Computed values

According to PET-MAD-S 1.6 (machine-learned potential), Al3GaIn2P6 (Cm) (remark: without LO-TO splitting) has an ω_max(Γ) of 429 cm-1. At the DFT-PBEsol level, thallium antimony sulfide (R-3m) (remark: without LO-TO splitting) shows an ω_max(Γ) of 236 cm-1. At the MACE-MPA-0 (machine-learned potential) level, B2 rubidium bromide (remark: without LO-TO splitting) shows an ω_max(Γ) of 66 cm-1. Experimentally, RbBr (Fm-3m) has a highest zone-centre phonon of 88 cm⁻¹ (film, far-infrared transmission). According to rVV10, ZnSnO2 (P4mm) (remark: without LO-TO splitting) has an ω_max(Γ) of 500 cm-1. At the DFT-PBEsol level, alpha-cristobalite GeO2 (P41212) (+1% uniaxial strain along [110], other dimensions held) (remark: without LO-TO splitting) shows an ω_max(Γ) of 909 cm-1. In experiments on unstrained GeO2 (rutile-type, P42/mnm), the highest zone-centre phonon is 873 cm⁻¹ (300 K, micro-Raman spectroscopy). According to DFT-PBE, PZT 50/50 (P4/mmm) (remark: without LO-TO splitting) has an ω_max(Γ) of 708 cm-1. At the DFT (LDA) level, ordered In0.5Ga0.5Se (R3m) (at a pressure of 6 GPa) (remark: without LO-TO splitting) shows an ω_max(Γ) of 294 cm-1. According to DFT (LDA), GaIn2PAs2 (Imm2) (remark: without LO-TO splitting) has an ω_max(Γ) of 330 cm-1. At the MACE-MPA-0 (machine-learned potential) level, rock-salt indium(III) nitride (remark: without LO-TO splitting) shows an ω_max(Γ) of 212 cm-1. Measurements on InN (F-43m) find a highest zone-centre phonon of 457 cm⁻¹ (film, Raman scattering). At the DFT (LDA) level, Ga2In2As3Sb (Cm) (remark: without LO-TO splitting) shows an ω_max(Γ) of 258 cm-1. According to DFT (LDA), rock-salt potassium chloride (Fm-3m) (remark: without LO-TO splitting) has an ω_max(Γ) of 162 cm-1. Experiment gives it a highest zone-centre phonon of 145.4 cm⁻¹. At the DFT (LDA) level, ordered Zn0.5Cd0.5Te (P-4m2) (+3.6% biaxial strain in (001), no Poisson relaxation) (remark: without LO-TO splitting) shows an ω_max(Γ) of 160 cm-1. At the DFT (LDA) level, HgCdSSe (R3m) (remark: without LO-TO splitting) shows an ω_max(Γ) of 260 cm-1. According to DFT-PBEsol, Al2GaInP4 (P3m1) (biaxial ε∥ = +1.5%, (0001) plane) (remark: without LO-TO splitting) has an ω_max(Γ) of 432 cm-1. At the PET-OMat-S+D3(BJ) (machine-learned potential) level, Se (P3121) (remark: without LO-TO splitting) shows an ω_max(Γ) of 208 cm-1. In experiments on it, the highest zone-centre phonon is 237 cm⁻¹ (trigonal, A1 Raman). At the MACE-MPA-0+D3(BJ) (machine-learned potential) level, CuAgCl2 (P3m1) (biaxial ε∥ = +3.6%, (0001) plane) (remark: without LO-TO splitting) shows an ω_max(Γ) of 247 cm-1.